DFT results

PBEsol gives intermetallic AgAuNi10 (space group C2/m) an average volume per atom of 11 Å^3/atom.
HSE06 gives Ba3Mg3AsP2H3 (space group R3) (remark: without LO-TO splitting) a highest phonon wavenumber at q = 0 (without LO–TO splitting) of 970 cm^-1.
PBEsol gives RbHS (space group Cmcm) (+2% biaxial strain in the (001) plane, other dimensions held) a strain-induced change in total energy of 1.730 meV per atom and an avg. in-plane stress (+ = tension) of 0.535 GPa.
r²SCAN gives intermetallic SrPdAg4 (space group P-6m2) (-3% isotropic strain within the (10-10) plane) (remark: without LO-TO splitting) a highest phonon wavenumber at q = 0 (without LO–TO splitting) of 217 cm^-1.
HSE06+D3(BJ) predicts that SNF (space group P-421c) (at 4 GPa) has a lowest q = 0 optical phonon frequency ν_opt (minus sign if imaginary) of 71.25 cm^-1.
PET-MAD-S 1.6 (machine-learned potential) gives intermetallic Ti3MoAl2 (space group P4/mmm) a ΔHf of -0.4 eV atom⁻¹.
HSE06+D3(BJ) gives Bi2S2Te (space group C2/m) (+0.75% strain applied along the [100] axis) (remark: without LO-TO splitting) a highest phonon wavenumber at q = 0 (without LO–TO splitting) of 256 cm^-1.
HSE06 predicts that Ca6SiGeO2 (space group Imm2) has an average volume per atom of 21 Å^3/atom.
HSE06+BSE gives potassium hexafluoroarsenate (space group R-3) an electron–hole binding energy of the lowest direct excitonic state of 3.621 eV, an excitation energy of the lowest-lying bright excitonic state of 5.753 eV and a refractive index at λ = 589 nm from the Bethe–Salpeter equation of 1.477.
LDA gives La2InNiB2N2 (space group P-4m2) an average volume per atom of 14 Å^3/atom.
r²SCAN gives barium magnesium germanide (BaMgGe) (space group F-43m) an average volume per atom of 33 Å^3/atom. As measured, BaMgGe (P4/nmm) has a volume of 28.42 Å³/atom (diffraction).
HSE06 gives intermetallic ZrPd3Au2 (space group Cmmm) a lowest q = 0 optical phonon frequency ν_opt (minus sign if imaginary) of 83.15 cm^-1.
PBEsol gives lanthanum indate (space group P6_3/mmc) an average volume per atom of 15 Å^3/atom. Experimentally, LaInO3 (Pnma) has a volume of 13.97 Å³/atom (295 K, diffraction).
PBEsol gives intermetallic ZrPtSn (space group P-62m) a ΔHf of -0.9 eV atom⁻¹.
MS-B86bl gives Rb3AgMg4Sb4 (space group I4mm) (remark: doubtful: the cell and its end members may not have kept one structure) an energy of mixing ΔE_mix (reference states: RbMgSb and AgMgSb, both in space group P4/nmm) of 32.81 meV per atom.
r²SCAN predicts that intermetallic Lu3HfPd4 (space group Cm) (-0.8% strain applied along the [001] axis) has an average volume per atom of 20 Å^3/atom.
PBEsol gives Ga3AlP2As2 (space group Fmm2) (+1.8% shear deformation between [010] and [001]) (remark: without LO-TO splitting) a highest phonon wavenumber at q = 0 (without LO–TO splitting) of 412 cm^-1.
M06 predicts that magnesium boron nitride (space group P4/mmm) has a computed minimum direct energy gap of 2.644 eV.
PBEsol on HSE06 bands + spin-orbit coupling predicts that AlSiS (space group R-3m) (+0.75% biaxial strain in the (0001) plane) (remark: doubtful) has an isotropic average of the electron mobility at room temperature of 56.82 cm²/Vs, an electron mobility μe normal to the strain plane at room temperature of 41.85 cm²/Vs and a hole mobility μh normal to the plane of strain at room temperature of 0.000 cm²/Vs.
HSE06 predicts that Ba3Pb2SnS6 (space group C2) has a ΔHf of -1.4 eV atom⁻¹.
WC gives SiGe (space group P-3m1) an average volume per atom of 21 Å^3/atom.
vdW-DF-C09 predicts that hafnium tungsten oxide (HfWO4) (space group I4_1md) (remark: doubtful: it includes the strain energy of another functional's geometry) has a ΔHf of -2.9 eV atom⁻¹.
SevenNet-0 (machine-learned potential) gives ZrNb2Si2C5 (space group P3m1) a lowest q = 0 optical phonon frequency ν_opt (minus sign if imaginary) of 45.92 cm^-1.
HSE06 gives intermetallic W2Ru3Ag3 (space group Amm2) a computed VBM–CBM gap of 0.0 eV.